DFT results

Task: estimate the GGA-PBEsol result for Ga3AlN2As2 (P-4m2).
Answer: bulk modulus B0 113 GPa

Task: estimate the r²SCAN result for Nb2Mo4Co7 (R3m).
Answer: calculated bandgap energy 0.00 eV

Task: estimate the GGA-PBE result for cesium selenide (P6_3/mmc) (at 0.5 GPa) (remark: doubtful).
Answer: harmonic mean of the directional hole effective masses 0.925 m0

Q: What does GGA-PBE give for HfWCGe (R3m)?
A: The near-Fermi-level density of states (DOS, window half-width ≈ 0.2 eV) is 0.378 states/eV per atom and the mean Fermi speed is 4.389 10⁵ m/s.

Task: estimate the GGA-PBEsol result for Ti3AlC (Pm-3m) (at 6 GPa).
Answer: volume per atom 13.7 Å^3/atom

Q: What does PET-OMAD-S (machine-learned potential) give for In5Ga3N8 (P-4) (+1% biaxial strain in the (001) plane)?
A: The strain-induced change in total energy is 1.330 meV atom⁻¹ and the half-trace of the in-plane stress tensor (compression negative) is 1.542 GPa.

Q: What does MACE-MPA-0 (machine-learned potential) give for InGa3AlSb5 (Imm2) (+2.4% biaxial strain in the (001) plane)?
A: The volume per atom is 31.6 Å^3/atom.

Task: estimate the PBEsol0 result for CaCdAsCl (P-6m2).
Answer: calculated bandgap energy 1.37 eV

Task: estimate the PET-OMat-S (machine-learned potential) result for Sc2InGaS6 (Cm) (-1% biaxial strain in the (001) plane).
Answer: strain-induced change in total energy 1.141 meV atom⁻¹ and half-trace of the in-plane stress tensor (compression negative) -0.832 GPa

Task: estimate the SCAN result for NiFe (R-3m).
Answer: magnetization M 1.75 μB per atom
When NiFe (alloy, Fm-3m) is measured, the saturation moment per atom is 1.64 μB (magnetic induction).

Q: What does GGA-PBE give for Cs2Sn2Br3I3 (Pmmm) (-1.5% biaxial strain in the (001) plane)?
A: The volume per atom is 44.6 Å^3/atom.

Q: What does DFT-LDA give for TaMoS3Se (P3m1) (+0.8% biaxial strain in the (0001) plane)?
A: The near-Fermi-level density of states (DOS, window half-width ≈ 0.2 eV) is 0.420 states/eV per atom.